Simulation summary

At the DFT-r2SCAN level, GaAlTeO6 in P42nm shows a formation energy per atom of -2.02 eV/atom.
At the r2SCAN+rVV10 level, the (101) surface of AgCuMgGeTe4 in I-4 shows a surface energy σ of 0.48 J m-2.
At the r2SCAN+rVV10 level, Mg3BeTe4 in P-43m shows an atomic volume of 30.4 A^3/atom.
At the r2SCAN+U level, Pt2VO6 in C2/m shows a net magnetic moment μ of 0.05 μB/atom.
According to r2SCAN, from the Fermi surface, MnFeNi6 in P4/mmm has a mean free-carrier plasma frequency ωpl of 5.97 eV.
According to DFT-HSE06, Ba3LaAlGeO8 in P21/m has a calculated minimum direct band gap of 5.56 eV and a calculated band gap including spin-orbit coupling of 5.56 eV.
According to r2SCAN+rVV10, Na6LiSc14As7S14 in P-3 has an atomic volume of 19.9 A^3/atom.
According to DFT-HSE06, cadmium orthovanadate in P21/c has a calculated minimum direct band gap of 4.55 eV.
At the DFT-HSE06 level, ordered In0.75Ga0.25Sb in P-43m shows a calculated VBM–CBM gap of 0.40 eV.
According to the Bethe-Salpeter equation (on r2SCAN's bands), lithium orthoniobate in I-43m (gap: G0W0) has a lowest singlet exciton binding energy from the Bethe–Salpeter equation of 1.304 eV, a first bright exciton energy above S1 of 359 meV, an energy of the first non-dark singlet exciton relative to the lowest singlet of 26 meV and an energy of the lowest singlet exciton relative to the lowest triplet of 458.0 meV.
At the DFT-r2SCAN level, the (11-22) surface of GaGeP in P3m1 shows a surface energy σ of 0.98 J m-2.
At the DFT-r2SCAN level, the (100) surface of Mo5IrB4 in P4/m shows a surface energy σ of 3.17 J m-2.
According to DFT-HSE06, NaLa3Al6Th4Si6O10 in R3m has a calculated VBM–CBM gap of 0.00 eV.
According to r2SCAN+U, ordered Hf0.5Ti0.5O in Imm2 has a net magnetic moment μ of 0.00 μB/atom.
At the DFT-r2SCAN level, Mg3Zr4N7 in R3 shows a G-modulus of 151 GPa and an elastic modulus (E) of 365 GPa.
Experiment gives VO2 (P21/c) a work function of 4.81 eV. According to DFT-r2SCAN, the (011) surface of monoclinic vanadium dioxide in P21/c has a work function Φ of 5.76 eV.
According to DFT-HSE06, Si3P2 in C2/m (temperature: 300) has a lattice thermal cond. κ_latt ∥ c (T = 300 K, HSE06, Boltzmann eq.) of 31.01 W m⁻¹ K⁻¹.
According to DFT-r2SCAN, the (100) surface of NiCu2Al6 in I4/mmm (spin-paired calculation) has a work function Φ of 4.54 eV.
In the lab, PoO2 (Fm-3m) shows a volume of 15.33 Å³/atom (diffraction). According to DFT-r2SCAN, PoO2 in Pa-3 has an atomic volume of 14.2 A^3/atom.
At the AMSET without the carriers' screening of phonons (r2SCAN's bands fitted to HSE06's, with spin-orbit coupling) level, Tl2CaTe2 in R-3m (temperature: 600, bands: hse06, carriers: holes, doping: 19) shows an AMSET-predicted Seebeck coefficient α at nh = 10¹⁹ cm⁻³ and T = 600 K of 218 uV/K, a maximum p-type power factor at 600 K from AMSET of 3.5 μW/(cm K²), a (S²σ)_max for hole doping along the highest-PF axis (AMSET, T = 600 K) of 3.7 μW/(cm K²), a best-to-worst-axis S²σ ratio at 600 K from AMSET, at the hole concentration that maximises the best-axis S²σ of 1.2 and a peak p-type ZT at 600 K with an assumed lattice thermal conductivity of 0.17.
According to DFT-r2SCAN, YNbN2 in R-3m has an incompressibility of 242 GPa.
At the r2SCAN+rVV10, for the best-conducting or the mean polarisation level, GaB4N4 in P-6m2 shows a lowest plasmon energy (best-conducting or mean polarization) of 3.19 eV.
At the DFT-PBEsol level, MoBeSi in Fdd2 shows a ρ_calc of 6.04 g/cm3, a ΔE vs. competing phases of 227 meV per atom and a DOS at EF of 0.34 per eV per atom.
According to r2SCANh, Cd2Sn2GeTe3SeS in P3m1 has a net magnetic moment μ of 0.00 μB/atom.
At the r2SCAN+rVV10 level, ZnSiSe3 in Cm shows a formation energy per atom of -0.56 eV/atom.
At the DFT-HSE06 level, KBa6Ag3Te14 in P63/mcm shows a calculated minimum direct band gap of 1.55 eV.
According to DFT-HSE06, YScSi2O4N2 in C2/c has a calculated VBM–CBM gap of 4.85 eV.
At the r2SCAN+rVV10 level, Ca2HgAsP in Cmc21 shows a G-modulus of 32 GPa and an elastic modulus (E) of 80 GPa.
According to DFT-r2SCAN, the (01-18) surface of Y3Ga4Se in R-3m has a surface energy σ of 0.98 J m-2.
In experiments on Zr(SeO3)2 (phase not stated), the density is 4.3 g/cm³. According to r2SCAN+rVV10, Zr(SeO3)2 in P21/c has a ρ_calc of 4.13 g/cm3, a ΔE vs. competing phases of -51 meV per atom and a cohesion energy of 4.98 eV/atom.
At the DFT-HSE06 level, Be2AlPN4 in P-4m2 shows an atomic volume of 8.4 A^3/atom.
According to DFT-r2SCAN, HfZr2N4 in Imma has an atomic volume of 13.5 A^3/atom.